Computed values

With DFT (r2SCAN), we obtain for MgZn6Ga6 in Immm a R(450 nm) of 86 %, a R(550 nm) of 86 %, a R(633 nm) of 86 % and a R(650 nm) of 86 %. Calculations on BaZrV2O8 in C2/m with DFT (r2SCAN) yield an energy separation between the two highest valence bands of 0.02 eV. Calculations on CaCo2Si2 in I4/mmm with DFT (r2SCAN) yield a mean Bader charge on calcium atoms of 1.37 e, a mean Bader charge on cobalt atoms of -0.60 e and a mean Bader charge on silicon atoms of -0.09 e. Calculations on orthorhombic CaLaPd$_2$Ge$_4$ in Amm2, #38 with DFT (r2SCAN) (remark: metallic, and in good metals electrons carry most of the heat) yield a bulk/shear modulus ratio of 2.83, a longitudinal sound velocity of 4.33 km s⁻¹, a transverse acoustic velocity of 2.12 km s⁻¹, an average elastic wave velocity v$_m$ of 2.38 km s⁻¹, a T$_D$ of 258 K and a lower limit of lattice thermal conductivity of 0.63 W m⁻¹ K⁻¹. With DFT (r2SCAN), we obtain for orthorhombic AcZr$_2$F$_{11}$ in Ibam, #72 a nearest-neighbour Zr–F distance of 2.03 Å and a nearest-neighbour Ac–F distance of 2.51 Å. With r2SCAN+rVV10, we obtain for Ba4SrTe5 in I4/mmm a shear elastic modulus of 19.3 GPa, a tensile modulus of 48.4 GPa, a Poisson's ratio of 0.26, a mass density of 5.04 g/cc, a K of 33.0 GPa and a Ranganathan–Ostoja-Starzewski anisotropy index of 1.5. With DFT (r2SCAN), we obtain for triclinic niobium dioxide in P$\bar{1}$, #2 a hyperbolic bandwidth of 0.54 eV and an average interband ε₂ between 800 and 2500 nm of 4.9. With DFT (r2SCAN), we obtain for tetragonal SrNiGeSi$_2$ in I4mm, #107 a R(450 nm) of 56 %, a R(550 nm) of 51 %, a R(633 nm) of 49 % and a R(650 nm) of 49 %. Calculations on Fr2NaTiF6 in C2/m with r2SCAN+U yield an energy separation to the next valence band of the same spin of 0.13 eV. With r2SCAN+rVV10, we obtain for rhombohedral Ce$_2$CI$_2$ in R$\bar{3}$m, #166 a magnetic moment of 0.40 μB per atom. Calculations on tetragonal YZr$_2$Ir$_3$ in P4/mmm, #123 with DFT (r2SCAN) yield a heat of formation of -0.89 eV per atom. Calculations on triclinic C$_{28}$H$_{28}$CoN$_2$O$_{12}$ in P$\bar{1}$, #2 with r2SCAN+rVV10 yield an elastic constant C$_{11}$ of 25.9 GPa, an elastic constant C$_{12}$ of 16.8 GPa, an elastic constant C$_{13}$ of 16.9 GPa, an elastic constant C$_{22}$ of 46.1 GPa, an elastic constant C$_{23}$ of 30.0 GPa and an elastic constant C$_{33}$ of 55.3 GPa. Experiment gives ThRh3 (Pm-3m) a formation enthalpy of -241 kJ/mol, or -0.625 eV/atom (high-temperature direct synthesis calorimetry). With DFT (r2SCAN), we obtain for L12 ThRh$_3$ a heat of formation of -0.73 eV per atom. Calculations on tetragonal Y$_2$Ni$_4$AgGe$_3$ in P$\bar{4}$m2, #115 with DFT (r2SCAN) yield a B$_0$ of 131 GPa. In experiments on C7H8ClNO6 (P-1), the volume is 9.93 Å³/atom (223 K, diffraction). Calculations on C7H8ClNO6 in P-1 with r2SCAN+rVV10 yield a volume per atom of 9.4 Å^3/atom. Calculations on Ca3Pd7Ga4 in C2/m with DFT (r2SCAN) yield an imaginary dielectric function ε$_2$ (interband only) at 0.5 eV of 91, an imaginary dielectric function ε$_2$ (interband only) at 0.75 eV of 60, an imaginary dielectric function ε$_2$ (interband only) at 1 eV of 42, an imaginary dielectric function ε$_2$ (interband only) at 1.25 eV of 30, an imaginary dielectric function ε$_2$ (interband only) at 1.5 eV of 22 and an imaginary dielectric function ε$_2$ (interband only) at 2 eV of 15. Calculations on Y2Zn3Ge in Fmmm with DFT (r2SCAN) yield a volume per atom of 19.9 Å^3/atom. Calculations on Ba2NiAsN in P4/mmm with DFT (r2SCAN) yield a V$_{zz}$ at the Ba nucleus of 20.9 ×10²¹ V/m², a quadrupole asymmetry parameter for barium of 0.15, a Ba NQCC (absolute value) of 119 MHz, a Ba NQR frequency ν$_{NQR}$ (highest line) of 59.8 MHz, a V$_{zz}$ at the Ni nucleus of -2.73 ×10²¹ V/m² and a quadrupole asymmetry parameter for nickel of 0.00. Calculations on Mn3Al4Si2 in C2 with DFT (r2SCAN) yield an elastic constant C$_{46}$ of 3.2 GPa. Calculations on hexagonal La$_2$Ni$_2$GeP in P$\bar{6}$m2, #187 with DFT (r2SCAN) yield a number of electrons in occupied 5d states per La atom of 2.1, an occupied La 5d band center relative to the Fermi level of -2.54 eV, a number of electrons in occupied 4f states per La atom of 0.2, an occupied La 4f band center relative to the Fermi level of -1.60 eV, a number of electrons in occupied 3d states per Ni atom of 8.9 and an occupied Ni 3d band center relative to the Fermi level of -1.69 eV. With r2SCAN+rVV10, we obtain for orthorhombic LaPoBr in Pnma, #62 a number of electrons in occupied 5d states per La atom of 1.8, a number of electrons in occupied 4f states per La atom of 0.2, an occupied La 4f band center relative to the valence band maximum of -1.72 eV, a number of electrons in occupied 6p states per Po atom of 4.5, an occupied Po 6p band center relative to the valence band maximum of -1.64 eV and a number of electrons in occupied 4p states per Br atom of 5.3. With DFT (r2SCAN), we obtain for YPtZn in Cmcm an unscreened plasma frequency of 4.98 eV, an rms electron group velocity at E$_F$ of 6.25 ×10⁵ m/s, an interconnect figure of merit ρλ of 13.8 ×10⁻¹⁶ Ω m², a smallest principal plasma frequency of 3.85 eV, a maximum plasma frequency of 6.14 eV and a product of resistivity and electron mean free path along the most favourable axis of 10.7 ×10⁻¹⁶ Ω m². With DFT (r2SCAN), we obtain for Cu2IrGa in P4/mmm (remark: metallic, and in good metals electrons carry most of the heat) a bulk/shear modulus ratio of 2.43, a longitudinal sound velocity of 4.97 km s⁻¹, a transverse acoustic velocity of 2.57 km s⁻¹, an average elastic wave velocity v$_m$ of 2.87 km s⁻¹, a T$_D$ of 366 K and a lower limit of lattice thermal conductivity of 1.0 W m⁻¹ K⁻¹. Calculations on tetragonal Fe$_2$Pd$_9$In in P4/mmm, #123 with DFT (r2SCAN) yield a d ln M/d ln V of 0.24 and a K of 176 GPa. With DFT (r2SCAN), we obtain for CsLiThF6 in P312 a computed minimum vertical gap between the valence and conduction bands of 7.18 eV and a computed E$_{gap}$ with SO coupling of 6.75 eV. With DFT (r2SCAN), we obtain for Mg4AuIn3 in P4/mmm a B$_0$ of 52 GPa. Calculations on monoclinic C$_{12}$H$_6$N$_{18}$ORb$_2$ in C2/c, #15 with r2SCAN+rVV10 yield an average electron effective mass of 17.00 m_e. With hybrid DFT (HSE06), we obtain for RbK4I4Br in I4/m a computed minimum vertical gap between the valence and conduction bands of 5.01 eV, a computed E$_{gap}$ with SO coupling of 4.69 eV and a computed min. direct gap (incl. SOC) of 4.69 eV. Calculations on hexagonal Ti$_4$ZnC$_2$As in P$\bar{6}$m2, #187 with DFT (r2SCAN) yield a number of electrons in occupied 3d states per Ti atom of 2.9, an occupied Ti 3d band center relative to the Fermi level of -2.34 eV, a number of electrons in occupied 3d states per Zn atom of 10, an occupied Zn 3d band center relative to the Fermi level of -6.76 eV, a number of electrons in occupied 2p states per C atom of 3.4 and an occupied C 2p band center relative to the Fermi level of -3.40 eV. Measurements on K2Hg3Ge2Se8 (Aea2) find a volume of 28.50 Å³/atom (diffraction). Calculations on orthorhombic K$_2$Hg$_3$Ge$_2$Se$_8$ in Aea2, #41 with r2SCAN+rVV10 yield a volume per atom of 28.6 Å^3/atom. With DFT (r2SCAN), we obtain for tetragonal Ti$_6$Ga$_2$N in P4/mmm, #123 a number of electrons in occupied 3d states per Ti atom of 2.9, an occupied Ti 3d band center relative to the Fermi level of -1.69 eV, a number of electrons in occupied 4s states per Ga atom of 1.2, an occupied Ga 4s band center relative to the Fermi level of -7.22 eV, a number of electrons in occupied 4p states per Ga atom of 2.7 and an occupied Ga 4p band center relative to the Fermi level of -2.70 eV. With r2SCAN+rVV10, we obtain for monoclinic Cu$_3$TeS in P2$_1$/m, #11 a mean Bader charge on copper atoms of 0.37 e, a mean Bader charge on tellurium atoms of -0.31 e and a mean Bader charge on sulfur atoms of -0.79 e.